Computed values

[PBE0@PBE] BiNaSSe(100) (Pmn2₁), slab thickness = 8.4 Å: calculated smallest direct gap = 1.940 eV
[DFT-HSE06] 3C-AlN(110), slab thickness = 9.3 Å: calculated smallest direct gap = 4.166 eV; vs measured: AlN (F-43m): smallest direct gap 5.93 eV (film, spectroscopic ellipsometry)
[rev-vdW-DF2] InI (Cmcm), sheet, 2 layers: calculated smallest direct gap = 1.775 eV
[HSE06@PBE] Bi₂Mg₂Sr (P3̄m1): calculated smallest direct gap = 1.035 eV
[HSE06@PBE] cerussite (PbCO3) (Pnma), (001) surface, 4.3 Å film: calculated smallest direct gap = 5.076 eV; vs measured: bulk PbCO3 (Pnma): band gap 4.4 eV
[WC] rock-salt MgSe (Fm-3m), (110) surface, 7.8 Å film: calculated smallest direct gap = 1.304 eV; vs measured: bulk MgSe (zincblende, F-43m): band gap 4.0 eV
[DFT-PBEsol] anatase-type SnO2 (I41/amd): calculated smallest direct gap = 1.330 eV; vs measured: SnO2 (rutile, P42/mnm): band gap 3.5 eV
[DFT-HSE06] zinc-blende HgS: calculated smallest direct gap = 0.433 eV; vs measured: HgS (F-43m): optical gap 0.54 eV (film, absorption edge from transmission and reflection)
[GLLB-SC] GaAl2P3 (P3m1): calculated smallest direct gap = 3.357 eV
[HSE06@PBE] Na₂KSbS₄(001) (I4̄2m), slab thickness = 7.8 Å: calculated smallest direct gap = 3.491 eV
[HSE06@PBE] Sn₃Se₄S₂ (P1̄), ultrathin sheet, 2L: calculated smallest direct gap = 1.798 eV
[HSE06@PBE] ordered Sr₀.₅Ca₀.₅Te (P4/mmm): calculated smallest direct gap = 2.498 eV
[LAK] NaCl-type SrTe(110), slab thickness = 11.9 Å: calculated smallest direct gap = 1.792 eV; vs measured: bulk SrTe (Fm-3m): smallest direct gap 3.6 eV (optical spectroscopy)
[HSE06@PBE] Ga2AlSb3 (P3m1), (11-20) surface, 8.6 Å film: calculated smallest direct gap = 1.614 eV
[HSE06@PBE] Ga₂S₃ (R3̄c): calculated smallest direct gap = 1.314 eV; vs measured: Ga2S3 (Cc): band gap 3.4 eV
[DFT-PBE] LiSrSbS3 (P21/c), (001) surface, 12.1 Å film: calculated smallest direct gap = 1.840 eV
[PBE+D3(BJ)] AlInPAs(112̄0) (R3m), slab thickness = 6.2 Å: calculated smallest direct gap = 0.531 eV
[HSE06@PBE] α-cristobalite SiO₂(001) (P4₃2₁2), slab thickness = 5.3 Å: calculated smallest direct gap = 5.309 eV; vs measured: bulk SiO2 (P42/mnm): optical gap 8.75 eV (single crystal, 290 K, optical absorption threshold)
[PBE+U] TiO₂-II(001) (Pbcn), slab thickness = 7.3 Å: calculated smallest direct gap = 2.242 eV; vs measured: bulk TiO2 (anatase, I41/amd): smallest direct gap 3.5 eV
[DFT (LDA)] ordered PbS₀.₅Se₀.₅(112̄0) (P3m1), slab thickness = 6.3 Å: calculated smallest direct gap = 0.547 eV; vs measured: bulk PbS0.5Se0.5 (alloy, Fm-3m): band gap 0.33 eV (300 K)
[DFT-PBE] CuPt-type In₀.₅Ga₀.₅As(112̄0), slab thickness = 4.2 Å: calculated smallest direct gap = 1.715 eV; vs measured: In0.5Ga0.5As (alloy, F-43m): band gap 0.72 eV (polycrystal, 300 K, direct, n = 5e16 to 2.5e18 cm-3, photoconductivity)
[HSE06@PBE] ZrSiO₄ (I4̄m2): calculated smallest direct gap = 5.205 eV
[DFT (LDA)] 2H-Si₀.₅Ge₀.₅: calculated smallest direct gap = 0.349 eV
[DFT-HSE06] CsI₃ (Pnma): calculated smallest direct gap = 2.852 eV; vs measured: band gap 1.79 eV (single crystal)